First-principles data

Within PET-OMat-S (machine-learned potential), HfRu4VN6 (No. 156) is found to have a lowest optical phonon frequency at Γ (imaginary shown as negative) of -108.6 cm⁻¹.
As measured, CaZrO3 (Pnma) has a Young's modulus of 180 GPa (ceramic). CaZrO3 (No. 63) was studied in MACE-MPA-0 (machine-learned potential), where its Hill-averaged shear modulus GH equals 57.05 GPa, its Hill-averaged Young's modulus equals 149.5 GPa, its Voigt-Reuss-Hill Poisson ratio ν_VRH equals 0.310, its longitudinal sound velocity vl (polycrystalline) equals 6.758 km/s, its isotropic aggregate VS equals 3.546 km/s and its elastic-constant Debye temperature TD equals 500.6 K.
Within PET-OMat-S (machine-learned potential), Al3As2Sb (No. 44) (under biaxial strain of +1.5% in the (010) plane) is found to have an energy difference ΔE with respect to the unstrained lattice of 4.551 meV atom⁻¹ and an average in-plane stress (tensile positive) of 1.863 GPa.
Within PET-MAD-S 1.6 (machine-learned potential), TiPt2In (No. 123) is found to have a V/N of 16.9 Å³/atom.
MoVSe2Te2 (No. 156) was studied in GGA-PBEsol (remark: doubtful: it includes the strain energy of another functional's geometry), where its formation energy equals -0.44 eV atom⁻¹.
In the lab, unstrained PtN2 (Pa-3) shows a highest zone-centre phonon of 891 cm⁻¹ (Raman). Within r2SCAN+D3(BJ)-ATM, pyrite PtN2 (under biaxial strain of +2.4% in the (001) plane) (remark: without LO-TO splitting) is found to have a highest optical phonon frequency at Γ of 874 cm⁻¹.
Pd2AgAs (No. 225) was studied in rVV10, where its V/N equals 16.6 Å³/atom.
Zn3STe2 (No. 44) was studied in PET-OMAD-S (machine-learned potential), where its V/N equals 24.8 Å³/atom.
In4GeS3 (I4/mmm) was studied in PET-MAD-S 1.6 (machine-learned potential) (remark: without LO-TO splitting), where its highest optical phonon frequency at Γ equals 203 cm⁻¹.
Within HSE06+D3(BJ), AlSe (P63/mmc) is found to have a DOS within ~0.2 eV of EF of 0.261 states/eV per atom and an average band velocity magnitude at EF of 9.553 10⁵ m/s.
Be2Hg4TeSe5 (No. 8) (under biaxial strain of -4.5% in the (001) plane) was studied in HSE (remark: without LO-TO splitting), where its highest optical phonon frequency at Γ equals 545 cm⁻¹.
Pt2AuCu (P4/mmm) was studied in r²SCAN, where its volumetric mass density equals 18.02 g/cm3, its average nearest-neighbor distance equals 2.750 Å, its lattice parameter a equals 3.889 Å, its unit-cell parameter c equals 3.963 Å and its average distance from the Pt site to its 12 nearest neighbors equals 2.768 Å.